Computed values

When HfTiO4 (space group R-3m) (at 5 GPa) is calculated with DFT (PBEsol), the calculated direct gap E<sub>g</sub>,dir is 1.857 eV. In the lab, SiC (3C, F-43m) shows a smallest direct gap of 5.8 eV (X5v-X1c critical point transition, assigned with band calculation, reflectivity). When silicon carbide (space group P6<sub>3</sub>mc) is calculated with HSE06@PBE, the calculated direct gap E<sub>g</sub>,dir is 4.135 eV. We ran SCAN on Cs2PdF6 (space group Fm-3m) (+2% uniaxial strain along [111]) and found that its calculated direct gap E<sub>g</sub>,dir is 3.004 eV. We ran DFT (PBE) on ordered Ge<sub>0.5</sub>Si<sub>0.5</sub>O<sub>2</sub> (space group P2<sub>1</sub>) (+1.5% equibiaxial strain in (001)) and found that its calculated direct gap E<sub>g</sub>,dir is 3.968 eV. When Hf<sub>3</sub>Si<sub>3</sub>N<sub>8</sub> (space group Imm2) (pressure: 4 GPa) is calculated with HSE06@PBE, the calculated direct gap E<sub>g</sub>,dir is 3.410 eV. We ran GW (G0W0 from PBE) on aluminium chloride (space group C2/m) (-2.25% equibiaxial strain in (001)) and found that its calculated direct gap E<sub>g</sub>,dir is 7.911 eV. We ran HSE06 hybrid DFT on rubidium auride (space group Pm-3m) (fixed CsAu cell) and found that its calculated direct gap E<sub>g</sub>,dir is 2.422 eV. Experiment gives Hf3N4 (cubic Th3P4 type, I-43d) a band gap of 1.8 eV (nearly direct; spectroscopy combined with theory, soft X-ray spectroscopy). When Hf3N4 (space group I-43d) is calculated with r2SCAN meta-GGA, the calculated direct gap E<sub>g</sub>,dir is 2.311 eV. When a two-dimensional (2D) nanosheet of WSSe is calculated with HSE06 hybrid DFT, the calculated direct gap E<sub>g</sub>,dir is 2.379 eV. When Ge2SiN4 (space group Imma) (-1% biaxial strain in the (001) plane) is calculated with DFT (PBE), the calculated direct gap E<sub>g</sub>,dir is 2.348 eV. In experiments on In0.25Ga0.75N (alloy, wurtzite, P63mc), the band gap is 2.71 eV (film, spectroscopic ellipsometry). We ran GLLB-SC on ordered In<sub>0.25</sub>Ga<sub>0.75</sub>N (space group Amm2) (-1.5% equibiaxial strain in (010)) and found that its calculated direct gap E<sub>g</sub>,dir is 1.528 eV. When vacancy-ordered double perovskite Rb2SnBr6 (space group Fm-3m) (+1% biaxial strain in the (110) plane, other dimensions held) is calculated with DFT (PBE), the calculated direct gap E<sub>g</sub>,dir is 1.339 eV. When sodium hydrogen difluoride (space group R-3m) is calculated with GW (G0W0 from PBE), the calculated direct gap E<sub>g</sub>,dir is 11.34 eV. In the lab, Ba0.5Sr0.5TiO3 (alloy, Pm-3m) shows a smallest direct gap of 3.96 eV (film, optical transmittance). When ordered Ba<sub>0.5</sub>Sr<sub>0.5</sub>TiO<sub>3</sub> (space group P4/mmm) is calculated with rev-vdW-DF2, the calculated direct gap E<sub>g</sub>,dir is 1.833 eV. We ran GW (G0W0 from PBE) on Ga3PAs2 (space group P3m1) and found that its calculated direct gap E<sub>g</sub>,dir is 0.953 eV. When zinc blende Si<sub>0.5</sub>Ge<sub>0.5</sub> (space group F-43m) (pressure: 2 GPa) is calculated with DFT (PBE), the calculated direct gap E<sub>g</sub>,dir is 1.556 eV.